Computed values

Q: What does PBEsol give for In2Sc3N5 in C2/m, #12?
A: The volume is 11.7 Å³ per atom.

Q: What does PBEsol give for FeNi in Pmmn, #59?
A: The volume is 10.8 Å³ per atom.
In the lab, FeNi (P4/mmm) shows a volume of 11.49 Å³/atom (diffraction).

Q: What does MACE-MPA-0+D3(BJ) (machine-learned potential) give for BaCO3 in Pnma?
A: The volume is 15.5 Å³ per atom.
Experiment gives BaCO3 (Pnma) a volume of 15.22 Å³/atom (diffraction).

Q: What does PBEsol give for YHfNi4 in F-43m?
A: The volume is 14.0 Å³ per atom.